Computed values

| crystal | space group | case | experiment | theory | remark | result |
|---|---|---|---|---|---|---|
| orthorhombic Ag1 Mo1 | Cmmm, orthorhombic | - | - | DFT-LDA | - | density of states within about 0.2 eV of the Fermi energy 0.669 states/eV per atom |
| trigonal Mo2 S7 Se1 V2 | P3m1, trigonal | - | - | MACE-MPA-0 (machine-learned potential) | doubtful: it includes the strain energy of another functional's geometry | enthalpy of formation -0.80 eV/atom |
| tetragonal Ge2 Hf1 O8 Zr1 | I-4m2, tetragonal | - | - | GGA-PBEsol | - | hole effective mass mh* harmonically averaged over directions 2.329 m_0; G_VRH 88.13 GPa; VRH Young's modulus 232.1 GPa; c11 370.6 GPa; c12 81.48 GPa |
| GaAl2As3 | Imm2 | +2% biaxial strain in the (001) plane | - | GFN1-xTB (tight binding) | - | mean atomic volume 22.8 Å³ per atom |
| cubic ordered Mg0.5Zn0.5 | Fd-3m, cubic | - | - | GGA-PBE | - | mean atomic volume 18.0 Å³ per atom |
| Ta2O5 | C2/m | - | Ta2O5 (Pmmm): volume 12.73 Å³/atom (diffraction) | optB88-vdW | - | mean atomic volume 13.4 Å³ per atom |
| orthorhombic ordered Si0.5Sn0.5 | Imm2, orthorhombic | - | - | r²SCAN | - | bulk modulus 63 GPa |
| monoclinic Li1 P1 Se2 | Cc, monoclinic | - | - | GGA-PBEsol | - | theoretical band gap 0.54 eV |
| trigonal Mo1 S1 Te3 W1 | P3m1, trigonal | -2% strain applied along the [11-20] axis | - | rev-vdW-DF2 | doubtful | electron band mass 0.49 m_0 |
| tetragonal ordered Cs0.5Rb0.5F | P4/mmm, tetragonal | - | - | HSE | - | theoretical minimum direct band gap 8.107 eV |
| VB2 | P63/mmc | - | VB2 (P6/mmm): volume 7.82 Å³/atom (diffraction) | GGA-PBEsol | - | mean atomic volume 8.2 Å³ per atom |
| GaBAs2 | R3m | on the lattice of GaBP2 | - | vdW-DF-C09 | - | theoretical band gap 0.20 eV |
| trigonal S2 Se1 Te3 Zn6 | P31m, trigonal | - | - | HSE06@PBE | - | theoretical band gap 1.19 eV |
| Sn3Si3N8 | Pm | - | - | revTPSS | doubtful | hole effective mass mh* harmonically averaged over directions 2.075 m_0 |
| tetragonal Hf2 O8 Si1 Sn1 | I-4m2, tetragonal | - | - | r²SCAN | - | electron band mass 0.57 m_0 |
| tetragonal F12 Mo1 Ni3 | I4/mmm, tetragonal | - | - | r²SCAN | - | highest spin moment of any atom 1.950 μ_B |